Task: estimate the MN15 result for La$_3$NbO$_7$ (Cmcm).
Answer: calculated band gap 6.30 eV
In the lab, La3NbO7 (phase not stated) shows a band gap of 3.9 eV (powder).

Q: What does HSE06 give for CaSeF$_6$ (C2/m)?
A: The calculated band gap is 5.97 eV.

Q: What does PBEsol give for Pt3PdCo4 (P4mm) (no spin)?
A: The calculated band gap is 0.00 eV.

Task: estimate the HSE06 result for Mg$_2$MnIBr$_5$ (Cm) (spins antiparallel between neighbouring (110) planes).
Answer: calculated band gap 4.67 eV

Q: What does HSE06 give for Sn$_2$BiScSe$_2$S$_3$ (Cm) ((001) in-plane biaxial strain of +1.2%)?
A: The calculated band gap is 0.99 eV.

Q: What does GLLB-SC give for CuPS$_3$ (P4$_2$/mnm) (under an applied pressure of 4 GPa)?
A: The calculated band gap is 2.47 eV.
Experimentally, CuPS3 (P42/mnm) at ambient pressure has a band gap of 2.2 eV (298 K, UV-vis diffuse reflectance).

Q: What does LDA give for Y$_2$GaAl$_4$Si (Amm2) ((001) in-plane biaxial strain of -1.5%)?
A: The calculated band gap is 0.00 eV.

Task: estimate the HSE06 result for Rb2FeO4 (Cmcm) (spins alternating (001) planes).
Answer: calculated band gap 3.38 eV

Task: estimate the optB88-vdW result for Cu$_2$ZnSnS$_4$ (Pmc2$_1$).
Answer: calculated band gap 0.00 eV

Q: What does HSE06 give for SrTeWO$_6$ (P3)?
A: The calculated band gap is 4.19 eV.

Q: What does r²SCAN give for PbB2Te4 (I422)?
A: The calculated band gap is 0.90 eV.

Q: What does TASK give for SrIr$_2$Si$_2$ (I4/mmm) (+3% axial strain in the [100] direction)?
A: The calculated band gap is 0.00 eV.

Task: estimate the HSE06 result for Ag$_2$HgGeSe$_4$ (Pmn2$_1$).
Answer: calculated band gap 0.59 eV

Q: What does QSGW give for cinnabar (HgS)?
A: The calculated band gap is 3.06 eV.
Experiment gives HgS (P3221) a band gap of 2.0 eV (α (cinnabar, hexagonal)).

Q: What does HSE06 give for MgCdZn$_4$Se$_6$ (Cm)?
A: The calculated band gap is 2.39 eV.

Task: estimate the HSE06@PBE result for AlGa$_2$N$_3$ (Cmc2$_1$) (uniaxially strained by -4.5% along [001], zero transverse strain).
Answer: calculated band gap 4.24 eV
In the lab, AlGa2N3 (alloy, P63mc) shows a band gap of 4.09 eV (film, photoluminescence peak).

Q: What does PBEsol+DMFT give for B35 FeGe (+0.8% axial strain in the [11$\bar{2}$0] direction)?
A: The calculated band gap is 0.00 eV.
In the lab, unstrained FeGe (hexagonal kagome (CoSn type), P6/mmm) shows a band gap of 0 eV (metallic, no gap).

Q: What does LDA give for B2 NbRu (Pm$\bar{3}$m)?
A: The calculated band gap is 0.00 eV.

Q: What does optB88-vdW give for Ge$_3$S$_4$Te$_2$ (P$\bar{3}$m1)?
A: The calculated band gap is 0.00 eV.

Q: What does r²SCAN give for ScHfPd$_4$Si$_2$ (Amm2)?
A: The calculated band gap is 0.00 eV.

Q: What does MVS give for RuCoCuAl (P4mm) (applied [001]–[110] shear of +1.5%)?
A: The calculated band gap is 0.00 eV.

Q: What does DD-r²SCANH give for AlAu3O6 (C2/m)?
A: The calculated band gap is 2.33 eV.

Task: estimate the PBEsol result for Sn$_3$Ge$_3$C$_2$ (R3m).
Answer: calculated band gap 0.00 eV

Task: estimate the PBEsol result for Zr$_2$Ta$_3$NbN$_2$ (P4mm) ((001) in-plane biaxial strain of -0.8%).
Answer: calculated band gap 0.00 eV

Q: What does DD-RSH-CAM give for orthorhombic InS?
A: The calculated band gap is 1.56 eV.
Measurements on it find a band gap of 2.07 eV (β, orthorhombic, indirect).

Q: What does HSE06 give for Ca2ZnWO6 (I4/m) (on the lattice of Sr2ZnWO6)?
A: The calculated band gap is 4.51 eV.

Q: What does SCAN0 give for Hg3ZnSe2Te2 (R3m)?
A: The calculated band gap is 0.52 eV.

Q: What does MS2 give for MgCdSe$_2$ (Cm)?
A: The calculated band gap is 1.91 eV.

Q: What does HSE06+D3(BJ) give for C6H4BCl3N2Se (C2/m) (at 3 GPa)?
A: The calculated band gap is 2.11 eV.

Q: What does LDA give for WMoSTe$_3$ (P3m1)?
A: The calculated band gap is 0.00 eV.

Task: estimate the PBE0 result for Rb$_2$CaMgSb$_2$ (P$\bar{4}$m2).
Answer: calculated band gap 2.37 eV

Q: What does HSE06 give for Ca$_4$Zn$_2$N$_2$AsP (Pm) (in the unit cell of Sr$_4$Zn$_2$N$_2$AsP)?
A: The calculated band gap is 1.28 eV.